Calculated properties

Calculations on Rb<sub>2</sub>NaInI<sub>4</sub> (space group P2/m) with PBEsol yield a V/N of 42.3 Å3/atom.
With PBEsol, we obtain for RhCuAl3 (space group I4mm) a V/N of 13.8 Å3/atom.
Calculations on As<sub>2</sub>Se<sub>3</sub> (space group C2/m) (+3% uniaxial strain along [100]) with r2SCAN+D3(BJ) yield a V/N of 24.6 Å3/atom. As measured, unstrained As2Se3 (C2/m) has a volume of 23.13 Å³/atom (diffraction).
Calculations on MgY<sub>2</sub>Al<sub>7</sub> (space group P-4m2) with PET-OMat-S (machine-learned potential) yield a V/N of 20.6 Å3/atom.
Calculations on W<sub>3</sub>Cr (space group Cmmm) with r2SCAN+rVV10 yield a V/N of 14.8 Å3/atom.
With SevenNet-l3i5 (machine-learned potential), we obtain for Ga<sub>2</sub>TaSbO<sub>8</sub> (space group Cmmm) a V/N of 11.3 Å3/atom.
Calculations on CaIr2Al3 (space group P4/mmm) with SevenNet-0 (machine-learned potential) (remark: doubtful: it relaxed to a cell whose proportions differ from the given one's by over 8%) yield a V/N of 16.6 Å3/atom.
Calculations on NbPd2Sn (space group Fm-3m) with PBEsol yield a V/N of 16.7 Å3/atom.
With optB88-vdW, we obtain for thortveitite-type Sc2Ge2O7 (space group C2/m) (-3% biaxial strain in the (100) plane) a V/N of 12.3 Å3/atom.
With r²SCAN, we obtain for CsAuZnSe<sub>2</sub> (space group Cmme) a V/N of 29.3 Å3/atom.
Calculations on CsRbH4N2 (space group Pm) with r²SCAN yield a V/N of 16.6 Å3/atom.
With PBEsol, we obtain for BeMgCd<sub>2</sub>Te<sub>4</sub> (space group P-42m) a V/N of 30.5 Å3/atom.